First-principles data

With r²SCAN, we obtain for MnIn2GeO6 [R3, No. 146] an a-axis lattice constant of 5.309 Å and a length of lattice vector c of 14.08 Å.
Calculations on CuIn3As2Te2 [P-4m2] with r²SCAN yield an a-axis lattice constant of 4.387 Å and a length of lattice vector c of 12.26 Å.
Calculations on scandium at the silver position in L12 Pt3Ag (site fraction 1/8) with r²SCAN yield an a-axis lattice constant of 3.971 Å, a mean dopant–neighbour distance over the 12 closest atoms of 2.793 Å and a relative change in volume per atom of 0.242 %.
Calculations on K2NaIrH6 [Fm-3m] with HSE yield an a-axis lattice constant of 8.048 Å, a ρ_calc of 3.815 g/cm^3, an avg. NN distance r_NN of 1.984 Å and a shortest interatomic contact of 1.682 Å.
Calculations on antimony at the selenium position in ordered BaSe0.25Te0.75 [Cmmm, No. 65] (site fraction 1/4) with r²SCAN yield an a-axis lattice constant of 9.860 Å, a lattice parameter b of 13.97 Å, a length of lattice vector c of 4.961 Å, a mean dopant–neighbour distance over the 6 closest atoms of 3.544 Å and a relative change in volume per atom of 1.281 %.
Calculations on FrLi3S2 [P-3m1] with HSE yield an a-axis lattice constant of 5.915 Å, a length of lattice vector c of 6.740 Å, a ρ_calc of 2.504 g/cm^3, an avg. NN distance r_NN of 2.507 Å and a mean bond length at the Li site for 2-fold coordination of 2.223 Å.
Calculations on silicon at the gallium position in GaAl2As2Sb [Imm2, No. 44] (site fraction 1/9) with r²SCAN yield an a-axis lattice constant of 4.117 Å, a lattice parameter b of 12.44 Å, a length of lattice vector c of 5.813 Å, a mean dopant–neighbour distance over the 4 closest atoms of 2.529 Å and a relative change in volume per atom of -0.079 %.
With r²SCAN, we obtain for D019 WIr3 an a-axis lattice constant of 5.510 Å and a length of lattice vector c of 4.395 Å. Experimentally, WIr3 (P63/mmc) has a = 5.496, c = 4.39 Å (diffraction).
Calculations on tin at the aluminum position in Ga4AlAs4Sb [R3m, No. 160] (site fraction 1/4) with r²SCAN yield an a-axis lattice constant of 4.120 Å, a length of lattice vector c of 49.90 Å, a mean dopant–neighbour distance over the 4 closest atoms of 2.646 Å and a relative change in volume per atom of 2.019 %.
Calculations on gold at the zinc position (12-fold site) in Zr3Zn3N [Fd-3m, No. 227] (site fraction 1/12) with r²SCAN yield an a-axis lattice constant of 12.11 Å, a mean dopant–neighbour distance over the 12 closest atoms of 2.876 Å and a relative change in volume per atom of 0.649 %.
Calculations on Ni substituting for Ag in AgTaCl6 [R-3] (1 in 4) with r²SCAN yield an a-axis lattice constant of 6.267 Å, a length of lattice vector c of 17.58 Å, a mean dopant–neighbour distance over the 6 closest atoms of 2.426 Å and a relative change in volume per atom of -0.101 %.
Calculations on VO2 [I41/amd, No. 141] with r²SCAN yield an a-axis lattice constant of 3.776 Å, a length of lattice vector c of 9.105 Å, a ρ_calc of 4.244 g/cm^3, an avg. NN distance r_NN of 1.897 Å and a mean bond length at the V site for 6-fold coordination of 1.916 Å. In the lab, VO2 (P21/c) shows a density of 4.654 g/cm³.
Calculations on Ta4CrC4 [I4/m] with r²SCAN yield an a-axis lattice constant of 6.869 Å, a length of lattice vector c of 4.435 Å, a ρ_calc of 13.08 g/cm^3, an avg. NN distance r_NN of 2.099 Å and a mean bond length at the Cr site for 4-fold coordination of 2.115 Å.
Calculations on P substituting for Se (next to 1 Ag and 3 Pt) in Pt2AgSe4 [P2/m] (1 in 16) with r²SCAN yield an a-axis lattice constant of 6.548 Å, a lattice parameter b of 7.489 Å, a length of lattice vector c of 7.167 Å, a mean dopant–neighbour distance over the 4 closest atoms of 2.375 Å and a relative change in volume per atom of -0.843 %.
Calculations on Ti2Si3Nb2C7 [Cm, No. 8] with r²SCAN yield an a-axis lattice constant of 5.602 Å, a lattice parameter b of 3.234 Å and a length of lattice vector c of 19.04 Å.
With r²SCAN, we obtain for AgZn3GaS5 [P1, No. 1] an a-axis lattice constant of 6.339 Å, a lattice parameter b of 6.667 Å and a length of lattice vector c of 10.19 Å.
With r²SCAN, we obtain for Ti3VC2N2 [Cm] an a-axis lattice constant of 9.978 Å, a lattice parameter b of 2.993 Å, a length of lattice vector c of 5.182 Å, a ρ_calc of 5.371 g/cm^3, an avg. NN distance r_NN of 2.089 Å and an angle β between the conventional lattice vectors a and c of 99.87 degrees.
With r²SCAN, we obtain for niobium at the tungsten position in ordered W0.5Mo0.5Pd2 [P4/mmm, No. 123] (site fraction 1/9) an a-axis lattice constant of 2.756 Å, a length of lattice vector c of 11.88 Å, a mean dopant–neighbour distance over the 12 closest atoms of 2.765 Å and a relative change in volume per atom of 0.253 %.
Calculations on tin at the aluminum position (11-fold site) in Fe5Al8 [I-43m, No. 217] (site fraction 1/16) with r²SCAN yield an a-axis lattice constant of 8.854 Å, a mean dopant–neighbour distance over the 11 closest atoms of 2.739 Å and a relative change in volume per atom of 2.688 %.
Calculations on ordered HfSe1.75Te0.25 [P3m1, No. 156] with r2SCAN+D3(BJ) yield an a-axis lattice constant of 3.775 Å and a length of lattice vector c of 25.17 Å.
Calculations on CuCd2InS4 [I-42m] with GGA-PBEsol yield an a-axis lattice constant of 5.633 Å, a length of lattice vector c of 11.41 Å, a ρ_calc of 4.873 g/cm^3, an avg. NN distance r_NN of 2.374 Å and a mean bond length at the Cd site for 4-fold coordination of 2.516 Å.
Calculations on yttrium at the scandium position in ScRh3B4 [P63/m, No. 176] (site fraction 1/4) with r²SCAN yield an a-axis lattice constant of 7.723 Å, a length of lattice vector c of 3.310 Å, a mean dopant–neighbour distance over the 20 closest atoms of 2.861 Å and a relative change in volume per atom of 1.502 %.
With r²SCAN, we obtain for tungsten at the strontium position in tetragonal SrTiO3 (site fraction 1/8) an a-axis lattice constant of 5.500 Å, a length of lattice vector c of 7.794 Å, a mean dopant–neighbour distance over the 12 closest atoms of 2.677 Å and a relative change in volume per atom of -1.086 %.
Calculations on Cr3As [Pm-3n, No. 223] with GGA-PBEsol yield an a-axis lattice constant of 4.519 Å.